Calculated properties

* rhombohedral Bi2PbTe4 (R3m): r2SCAN+rVV10 formation enthalpy -0.30 eV/atom; vs expt.: Bi2PbTe4 (R-3m): formation enthalpy = -168.5 kJ/mol (298 K)
* monoclinic SnNa2S3 (C2/m): HSEsol calculated E_gap 2.63 eV
* trigonal CoZn4O5 (P3m1): r2SCAN+U magnetic moment per atom 0.00 μ_B/atom
* NbVB (Cmcm): DFT (r2SCAN) formation enthalpy -0.55 eV/atom
* monoclinic Na2Cr2O7 (disodium dichromate) (C2): DFT-PBE formation enthalpy -1.86 eV/atom; vs expt.: Na2Cr2O7 (P-1): formation enthalpy = -465.9 kcal/mol (298 K)
* orthorhombic CrTiO4H (Pmc2_1): r2SCAN+U formation enthalpy -2.50 eV/atom
* tetragonal Ti2CN (I4_1/amd): DFT (r2SCAN) mass per unit volume 5.16 g/cm3, energy of cohesion 6.95 eV/atom, DOS at E_F 0.31 per eV per atom
* HgFe2Se4 (Pc): r2SCAN+rVV10 largest atom-resolved magnetic moment 3.43 μ_B, saturation magnetisation μ_0M_s 0.00 T, energy advantage of parallel spin alignment over the best alternative arrangement -484 meV per magnetic atom
* monoclinic SeOBr2 (seleninyl bromide) (Cm): r2SCAN+D4 magnetic moment per atom 0.00 μ_B/atom
* orthorhombic CaTaO2N (calcium tantalum oxynitride) (P2_12_12_1): DD-r2SCANH with spin-orbit coupling calculated E_gap 3.07 eV; vs expt.: CaTaO2N (perovskite, Pnma): band gap = 2.4 eV
* orthorhombic chromium monoboride, treated as non-magnetic: DFT (r2SCAN) average volume per atom 8.2 Å³ per atom; vs expt.: CrB (Cmcm): volume = 8.50 Å³/atom (diffraction)
* tetragonal RhMoNb2 (P4_2/mmc): DFT (r2SCAN) formation enthalpy -0.19 eV/atom
* cubic VNiCs2F6 (Fm-3m): DFT (r2SCAN) calculated E_gap 0.49 eV
* ZnAlF5 (Immm): r2SCAN0 magnetic moment per atom 0.00 μ_B/atom
* tetragonal SnPtRhLuSi (P4/nmm): DFT (r2SCAN) formation enthalpy -0.99 eV/atom
* tetragonal MgNa2C4 (P4_2/nnm): DD-r2SCANH calculated E_gap 7.08 eV